First-principles data

BaLuCuFeO5 in P4mm, -0.75% uniaxial strain along [110] by HSE06 (remark: not the ground state) => theoretical band gap 0.00 eV
In4N2AsSb in P-4m2, +1% uniaxial strain along [100] by PBEsol => theoretical band gap 0.00 eV
Nb2Ni3Si4 in P-3m1 by r2SCAN => theoretical band gap 0.00 eV
CoMn in P4/mmm by HSE06 => theoretical band gap 0.00 eV
ZnHF in Pmn21 by WC => theoretical band gap 1.78 eV
Si2Ge3C in P3m1 by HSE06 => theoretical band gap 0.00 eV
HfPtCuIn in F-43m by MS2 => theoretical band gap 0.00 eV
Ti5CrSn2O in Cm by PBEsol => theoretical band gap 0.00 eV
CO2 in C2/c, at 6 GPa by revM11 => theoretical band gap 14.13 eV
HfMoN2 in P4/mmm by HSE06 => theoretical band gap 0.00 eV
Hf6Co4Cu5Au in Amm2, -2.4% uniaxial strain along [001], other dimensions held by r2SCAN => theoretical band gap 0.00 eV
U2PN2 in P-3m1 by PBEsol => theoretical band gap 0.00 eV
LaRuSi2 in Cmcm by HISS => theoretical band gap 0.00 eV
LaCoZn3 in Pm-3m, at 15 GPa by WC => theoretical band gap 0.00 eV
Co2NiAl5 in I4mm, +2.4% uniaxial strain along [100], other dimensions held by r2SCAN => theoretical band gap 0.00 eV
MoPt2 in Immm by TM => theoretical band gap 0.00 eV
Ni3Pt4Cu in P4/mmm, +3% uniaxial strain along [001] by HSE06 => theoretical band gap 0.00 eV
AsGaO3 in P4mm by DD-RSH-CAM => theoretical band gap 2.18 eV
CsPbI3 in Cmcm by r2SCAN => theoretical band gap 2.77 eV
full-Heusler FeCo2Ga, +1.6% biaxial strain in the (001) plane, other dimensions held by r2SCAN => theoretical band gap 0.00 eV; vs experiment: unstrained FeCo2Ga (Fm-3m): band gap = 0 eV (metallic, no gap)
AuPd2CuSn2 in P3m1, +1% uniaxial strain along [1-100] by HSE06 => theoretical band gap 0.00 eV
TiMn4Al in F-43m, -4.5% biaxial strain in the (111) plane by PBEsol => theoretical band gap 0.00 eV
MgTaAu6 in P4/mmm, -1.2% biaxial strain in the (100) plane by HSE06 => theoretical band gap 0.00 eV
SrBi2O6 in P-31m, +3% uniaxial strain along [11-20], other dimensions held by HSE06 => theoretical band gap 2.43 eV; vs experiment: unstrained SrBi2O6 (P-31m): optical gap = 2.0 eV (diffuse reflectance)